ordered Mg0.75Zn0.25Se (space group #215) was studied in PBEsol, where its harmonic mean of the directional hole effective masses equals 0.415 m_0, its Voigt–Reuss–Hill shear modulus equals 17.23 GPa, its modulus of elasticity (Hill average) equals 46.47 GPa, its elastic stiffness constant C11 equals 64.74 GPa and its elastic stiffness constant C12 equals 44.48 GPa.
Within r2SCAN, WMo2 (space group #12) (applied [010]–[001] shear of +3.6%) is found to have a density of states within about 0.2 eV of the Fermi energy of 0.496 states/eV per atom, a strain energy Es of 9.835 meV/atom and a tangential stress of 5.530 GPa.
Hf3W3C5 (space group #8) (biaxial ε∥ = +1.5%, (001) plane) was studied in PBEsol, where its atomic volume equals 12.2 A^3/atom.
B2PN (space group P-4m2) was studied in PET-OMAD-S (machine-learned potential), where its atomic volume equals 8.7 A^3/atom.
L10 NiCu was studied in PBE (remark: doubtful), where its density of states within about 0.2 eV of the Fermi energy equals 1.117 states/eV per atom.
Within MS2, Rb2KAsF6 (space group #225) (applied [001]–[110] shear of +2.25%) (remark: doubtful) is found to have a conduction-band effective mass of 1.27 m_0.
monoclinic ZrO2 was studied in PBE0, where its calculated minimum direct band gap equals 6.064 eV. Measurements on it find a smallest direct gap of 5.3 eV (monoclinic, electron energy loss spectroscopy).
Within PBEsol, NaMgGa8 (space group #12) is found to have a D_calc of 5.112 g cm⁻³, an average nearest-neighbor distance of 2.663 Å, a unit-cell parameter b of 4.214 Å, a unit cell dimension c of 8.379 Å, a lattice parameter β (conventional cell) of 111.1 ° and an average nearest-neighbor distance at the 16-coordinate Mg site of 3.328 Å.